Q: What does HSE06 give for Nb3Se2Te4 (space group P3m1) (at 1 GPa)?
A: The density of states within about 0.2 eV of the Fermi level is 0.813 states/eV per atom.

Q: What does GGA-PBEsol give for ScFeO3 (space group Amm2) (remark: not the ground state)?
A: The volume is 12.3 Å³/atom.

Q: What does LDA give for InS (space group R-3m) (+4.5% shear strain between [11-20] and [0001]) (remark: without LO-TO splitting)?
A: The highest zone-center phonon is 302 cm-1.
As measured, unstrained InS (Pnnm) has a highest zone-centre phonon of 317.6 cm⁻¹ (single crystal, 300 K, Raman scattering).

Task: estimate the LDA result for HfPd6Zn (space group P4/mmm).
Answer: density of states within about 0.2 eV of the Fermi level 0.758 states/eV per atom

Task: estimate the SCAN+rVV10 result for BiSb3Te6 (space group Pm) (remark: doubtful: the gap is so narrow that the bands may be crossed or inverted).
Answer: calculated band gap 0.06 eV
Experiment gives BiSb3Te6 (alloy, R-3m) a band gap of 0.17 eV (FTIR absorption edge).

Q: What does GLLB-SC give for ZnSiN2 (space group R-3m)?
A: The electron effective mass is 0.45 m_e.

Q: What does LDA give for PtCu2Al (space group F-43m) (remark: without LO-TO splitting)?
A: The highest zone-center phonon is 293 cm-1.

Task: estimate the r2SCAN-L result for Zr3S4Te2 (space group P-3m1) (+1% biaxial strain in the (0001) plane, other dimensions held).
Answer: calculated band gap 0.00 eV

Task: estimate the GGA-PBEsol result for Ca2Mg4SSe5 (space group P-1).
Answer: volume 21.5 Å³/atom

Q: What does r²SCAN give for monoclinic wolframite-type CuWO4 (space group P2/c) (+2% biaxial strain in the (010) plane) (remark: not the ground state)?
A: The largest spin moment on one atom is 0.705 μB and the energy relative to the unstrained cell is 5.555 meV/atom.
In the lab, unstrained CuWO4 (triclinic cuproscheelite, P-1) shows an ordered moment of 0.67 μB (for Cu).

Q: What does GGA-PBEsol give for CuCNTe (space group R3m)?
A: The lowest optical phonon at the zone centre (negative if imaginary) is 114.3 cm⁻¹, the mean electronic relative permittivity is 5.466 and the long-wavelength refractive index (mean over directions) is 2.338.

Task: estimate the r²SCAN result for Sr3CaRh6Mg2 (space group R3m).
Answer: density 6.816 g/cm³, mean distance to the nearest neighbour 2.828 Å, lattice constant a 5.648 Å, lattice constant c 25.63 Å, mean distance from Ca to its 16 nearest neighbours 3.254 Å and mean distance from Sr to its 16 nearest neighbours 3.272 Å